Computed values

formula, space group, case, theory, remark, result, experiment
ordered InP0.5Sb0.5, "R3m, #160", -, PET-OMAD-S (machine-learned potential), -, elastic stiffness c44 18.74 GPa; Poisson's ratio (Hill) 0.312; Vickers hardness (empirical model) 3.239 GPa; longitudinal wave speed cL in a polycrystal 3.836 km s⁻¹; transverse sound velocity vt of the polycrystalline aggregate 2.005 km s⁻¹; elastic Debye temperature θD 215.5 K, -
titanium (Ti), -, "(10-10) film, thickness ≈ 13 Å, Ta substituted for the outermost Ti", WC, -, density of states within about 0.2 eV of the Fermi energy 1.333 states/eV per atom, -
L10 PtMn, -, "(110) slab, 10.1 Å thick layer", r²SCAN, not the ground state, magnetization M 2.31 μB/atom, -
TiSn3S8, "R-3m, #166", "Bi_Sn, 1-in-6 replacement", GGA-PBEsol, doubtful, net μ_spin per cell 0.366 μ_B; maximum local spin moment 0.036 μ_B, -
ZnAl2, "Immm, #71", "Ga_Al, 1-in-18 replacement", LDA, doubtful: it includes the strain energy of another functional's geometry, ΔE_sub 0.05 eV, -
GeSi4C, "P3m1, #156", "(11-20) slab, 5.4 Å thick layer", PET-OMat-S (machine-learned potential), -, E_surf 0.74 J/m², -
β-yttrium disilicate, -, "(110) slab, 10.7 Å thick layer", GGA-PBEsol, -, calculated band-gap energy 4.27 eV, -
YNi2B2C, I4/mmm, "(100) surface, 7.1 Å film", r²SCAN, -, density of states within about 0.2 eV of the Fermi energy 0.453 states/eV per atom, -
InGa3Al2P6, "C2, #5", -, GFN1-xTB (tight binding), -, mean atomic volume 22.5 Å3/atom, -
TiGa3, Pm-3m, "(111) surface, 11.4 Å film", LDA, -, work function 4.35 eV, -
In3Ga2PAs4, Imm2, "(100) surface, 4.2 Å film", GGA-PBE, -, mean nearest-neighbor separation 2.501 angstrom; z_max − z_min of the slab's atomic positions 3.087 angstrom; minimum nearest-neighbour distance 2.311 angstrom, -
ZrTi5N6, "C2/m, #12", "(100) slab, 19.5 Å thick layer", GGA-PBE, -, E_surf 1.51 J/m², -
In2AlP2As, P3m1, "Ge substituting for Al, 1 in 4", GGA-PBE, "doubtful: the moment doesn't fit the electron count, so bands are partly filled on this k-mesh", net μ_spin per cell 0.667 μ_B; maximum local spin moment 0.077 μ_B, -
GaAl3PSb3, Pm, -, PET-OMAD-S (machine-learned potential), -, K0 56 GPa, -
YInSc2N4, Pmm2, -, GGA-PBE, -, electron band mass 0.26 m₀, -
lead(II) oxide (PbO), "P4/nmm, #129", "sheet, 4 ML", LDA, -, calculated minimum direct band gap 1.881 eV, "bulk PbO (P4/nmm): smallest direct gap = 2.84 eV (300 K, optical absorption)"
rutile (titanium dioxide), -, "(100) slab, 6.9 Å thick layer", MACE-MPA-0+D3(BJ) (machine-learned potential), -, E_surf 1.09 J/m², "TiO2 (rutile, P42/mnm): mean surface energy = 2.2 J/m² (anhydrous surface)"
spinel MgGa2O4, Fd-3m, -, GGA-PBEsol, -, density 5.168 g/cm³; mean nearest-neighbor separation 1.981 angstrom; cell length a 8.365 angstrom; mean Mg–neighbor distance (4 nearest neighbors) 1.972 angstrom, "density = 5.298 g/cm³ (spinel, X-ray density), a = 8.3 Å (H1_1 (spinel type), diffraction)"
rock-salt PbTe, Fm-3m, "neutral Te vacancy, 32-atom cell, Pb-rich", LDA, doubtful: it includes the strain energy of another functional's geometry, formation energy E_f 1.55 eV, -
VNiSi, "F-43m, #216", "neutral v_Ni, 24-site supercell, all Δμ = 0 relative to the elemental phases", GGA-PBE, -, formation energy E_f 0.50 eV, -
ordered Ge0.375Si0.625, "Pmm2, #25", "neutral V_Ge (site 3 of 3), in the germanium-rich limit, using a cell of 32 atoms", revTPSS, doubtful: it includes the strain energy of another functional's geometry, formation energy E_f 3.23 eV, -
cubic lutetium dihydride, -, "C_H, 1-in-16 replacement", r²SCAN, -, cell length a 5.072 angstrom; mean distance between the dopant and its 4 nearest neighbours 2.188 angstrom; relative change in volume per atom 4.164 %, -
InGaN2, Pmc21, -, GGA-PBE, -, cell length a 3.382 angstrom; unit-cell parameter b 5.914 angstrom; c-axis length 5.515 angstrom; density 6.399 g/cm³; mean nearest-neighbor separation 2.023 angstrom; minimum nearest-neighbour distance 1.964 angstrom, -
demicheleite-(Cl) (BiSCl), Pnma, "neutral H interstitial, 24-atom cell, from the pure elements", PBE+D3(BJ), -, formation energy E_f 1.06 eV, -